Calculated properties

## Cs2AgF3 (Immm)
PBEsol results
lowest optical phonon at the zone centre (negative if imaginary): -96.89 cm⁻¹
mean electronic relative permittivity: 2.855
long-wavelength refractive index (mean over directions): 1.690

## FePd (I41/amd), +0.5% biaxial strain in the (001) plane
r2SCAN results
lattice constant a: 3.778 Å
lattice constant c: 7.737 Å
density: 9.761 g/cm³
mean distance to the nearest neighbour: 2.671 Å
shortest distance from Fe to its first shell of neighbours: 2.671 Å
longest distance from Fe to its first shell of neighbours: 2.704 Å

## sodium cadmium gallium selenide NaCd₂GaSe₄ (I4̄, tetragonal)
DD-r2SCANH results
calculated band gap: 2.40 eV

## lithium yttrium telluride LiYTe₂ (P3m1, trigonal)
PBEsol results
remark: without LO-TO splitting
highest zone-center phonon: 329 cm-1

## Cd₂AsI (I4̄2d, tetragonal), at 3 GPa
PBEsol results
remark: without LO-TO splitting
highest zone-center phonon: 265 cm-1

## MgAl2HfO6 (R3)
HSE06 results
calculated smallest direct gap: 6.941 eV

## tin hafnium oxide Sn₃HfO₈ (Immm, orthorhombic)
r2SCAN results
formation energy: -2.33 eV/atom

## AgAl3Sb2Te2 (P-4m2)
r2SCAN results
lowest optical phonon at the zone centre (negative if imaginary): 34.18 cm⁻¹
mean lattice thermal conductivity at 300 K: 3.954 W/(m K)
lattice thermal conductivity across the c axis at 300 K: 5.106 W/(m K)
lattice thermal conductivity along the c axis at 300 K: 1.652 W/(m K)
mean lattice thermal conductivity at 300 K with a single isotope of each element: 3.998 W/(m K)

## MgTaCu₂ intermetallic (Pmmm, orthorhombic)
PET-MAD-S 1.6 (machine-learned potential) results
lowest optical phonon at the zone centre (negative if imaginary): 129.6 cm⁻¹

## Mg2ZnI6 (C2/m)
HSE06+D3 results
mean distance from the Zn site to its 6 nearest neighbours: 2.860 Å

## yttrium scandium aluminum silicide YSc₃Al₄Si₄ (Cm, monoclinic)
r2SCAN results
lowest optical phonon at the zone centre (negative if imaginary): 146.4 cm⁻¹

## PbMg3TeSSe2 (Cm)
PBEsol results
static dielectric constant: 10.7

## ScTiW (Imma)
HSE06 results
calculated band gap: 0.00 eV

## HfGaAl intermetallic (Imma, orthorhombic)
SG4 results
formation energy: -0.48 eV/atom

## δ-HfN, +2.4% uniaxial strain along [111]
r2SCAN results
volume: 11.7 Å³/atom
experimental value: unstrained HfN (Fm-3m): volume 11.53 Å³/atom (diffraction)

## CoPt intermetallic (R3̄m, rhombohedral)
PBEsol results
formation energy: 0.01 eV/atom
experimental value: CoPt (P4/mmm): formation enthalpy -26.8 kJ/mol (ordered)